DFT results

PbHfO3 (Pbam); HSE06+D3; theoretical minimum direct band gap 3.75 eV [observed: band gap = 3.4 eV (perovskite, optical measurement)]